DFT results

W2SSe3 [P3m1] / LDA (remark: doubtful: it includes the strain energy of another functional's geometry) / formation energy per atom -0.71 eV per atom
titanium trialuminide [No. 12] / PET-OMat-S (machine-learned potential) / formation energy per atom -0.16 eV per atom [expt.: TiAl3 (DO22, I4/mmm): formation enthalpy = -146.4 kJ/mol (298 K)]
AgNaO [No. 139] / HSE06@PBE / calculated minimum vertical band gap 2.604 eV
AgF [Pm-3m], -1% biaxial strain in the (001) plane / PBEsol / crystallographic density Dx 8.241 g/cm³ / mean nearest-neighbor separation 2.551 angstrom / shortest F nearest-neighbour distance 2.551 angstrom / d_max from F to its first coordination shell 2.551 angstrom / strain component in the direction normal to (001) 1.306 % [expt.: unstrained AgF (Fm-3m): density = 7.076 g/cm³ (293 K)]
NbTaCN [No. 160] / PBE / density of states within about 0.2 eV of the Fermi energy 0.292 states/eV per atom / average vF 7.674 10⁵ m/s
Co2Rh12Sr5C10 [No. 69] / PBE / net spin moment 0.00 μ_B/atom
MgCd2S3 [P63mc], at 3 GPa / HSE06@PBE / calculated minimum vertical band gap 2.698 eV
MnNiAs2 [P-3m1] / PBE (remark: not the ground state) / net spin moment 0.58 μ_B/atom
cubic titanium carbide / r²SCAN / density of states within about 0.2 eV of the Fermi energy 0.128 states/eV per atom
Al2Ga2SbPAs2 [No. 39], (010) plane strained biaxially by -4.5%, remaining dimensions unchanged / HSE06 / calculated minimum vertical band gap 1.076 eV
ReMo2WSe8, sheet, in the WMo2ReS8 lattice / PBE / E_vac − EF 3.91 eV
molybdenum trioxide [No. 63], at p = 4 GPa / r2SCAN+rVV10 / calculated minimum vertical band gap 1.204 eV [expt.: MoO3 (orthorhombic alpha-MoO3, Pnma): smallest direct gap = 3.2 eV (nanostructure, diffuse reflectance spectroscopy)]
WScSiGe [No. 26] / WC / density of states within about 0.2 eV of the Fermi energy 0.637 states/eV per atom
Al5In2P7 [No. 160] / PET-OMAD-S (machine-learned potential) / average volume per atom 21.8 Å3/atom
AuCoTe4 [No. 14] / r²SCAN / density of states within about 0.4 eV of the Fermi energy 0.459 states/eV per atom
SnVSe4, sheet, in the TaSnSe4 lattice / LDA / E_vac − EF 5.79 eV
NbZrHfN3 [No. 156] / PET-OMAD-S (machine-learned potential) / bulk modulus B 259 GPa
Sn3ZnO4 [No. 99], in the CdSn3O4 lattice / PBE+D3(BJ) / calculated minimum vertical band gap 1.704 eV
Si3C2 [No. 44], at p = 15 GPa / PET-MAD-S 1.6 (machine-learned potential) / average volume per atom 10.8 Å3/atom
Sn5SiGe6 [No. 156], (11-20)-plane biaxial strain: -1% / PBEsol / unit-cell edge length a 4.239 angstrom / c-axis length 20.63 angstrom / crystallographic density Dx 5.423 g/cm³ / mean nearest-neighbor separation 2.520 angstrom / shortest Sn nearest-neighbour distance 2.607 angstrom / d_max from Sn to its first coordination shell 2.801 angstrom
HfVSSe3 [No. 156], +2% strain applied along the [11-20] axis / RPBE / net spin moment 0.18 μ_B/atom
ScSbSTe2, sheet / LDA / softest optical mode frequency at q = 0 (negative if unstable) 56.82 cm⁻¹
NbZrN2 [No. 123], +2% strain applied along the [001] axis / PBEsol / unit-cell edge length a 3.146 angstrom / c-axis length 4.559 angstrom / crystallographic density Dx 7.805 g/cm³ / mean nearest-neighbor separation 2.225 angstrom / shortest Zr nearest-neighbour distance 2.225 angstrom / d_max from Zr to its first coordination shell 2.280 angstrom
Ni4SiPd3 [No. 6] / PET-OMat-S (machine-learned potential) / softest optical mode frequency at q = 0 (negative if unstable) 84.58 cm⁻¹